Formula & Space group & Case & Method & Result & expt. \\
\hline
SrTaSn2Si2 & Amm2 & - & LDA (VWN) & density of states N(E) averaged over approximately EF ± 0.2 eV 0.535 states/eV per atom & - \\
TaWTi & P3m1 & - & PET-OMat-S (machine-learned potential) & ΔEf 0.29 eV per atom & - \\
Cs2NaInF6 double perovskite & - & - & HSE06@PBE & calculated band gap 7.48 eV & - \\
germanium(II) telluride (GeTe) & P63/mmc & - & PET-OMAD-S (machine-learned potential) & mean atomic volume 26.2 Å³/atom & GeTe (Fm-3m): volume 27.27 Å³/atom (diffraction) \\
Sr2PbTiO6 & P4/mmm & - & HSEsol & calculated band gap 1.58 eV & - \\
ordered CuIn0.5Ga0.5O2 & P-3m1 & - & PBEsol & mean atomic volume 12.3 Å³/atom & - \\
TiTaAl6 & P4/mmm & - & PBEsol & lattice parameter a 3.818 Å; lattice parameter c 8.550 Å; density 5.207 g/cm^3; avg. NN distance rNN 2.699 Å & - \\
L10 AuAg & P4/mmm & -0.5% biaxial strain in the (100) plane & revTPSS & density of states N(E) averaged over approximately EF ± 0.2 eV 0.247 states/eV per atom; Fermi velocity averaged over the Fermi surface 11.42 10⁵ m/s & - \\
zinc telluride (ZnTe) & F-43m & - & PBE+D3(BJ) & Hill shear modulus 23.01 GPa; Young's modulus (Voigt–Reuss–Hill average) 59.72 GPa; C11 68.53 GPa; C12 39.59 GPa; C44 31.40 GPa & shear modulus 23.4 GPa, Young's modulus 61.1 GPa, C11 71.34 GPa (cubic, single crystal, 298 K, constant E), C12 40.78 GPa (cubic, single crystal, 298 K), C44 31.2 GPa (300 K) \\
Y2ScBN4 & I4/mmm & - & PBE & C44 78.57 GPa & - \\
rocksalt magnesium telluride & - & at 3 GPa & PBE & enthalpy relative to the wurtzite phase -70.55 meV/atom & - \\
Ga3Li & Pm-3m & -2.4% biaxial strain in the (111) plane & r2SCAN & mean atomic volume 15.8 Å³/atom & - \\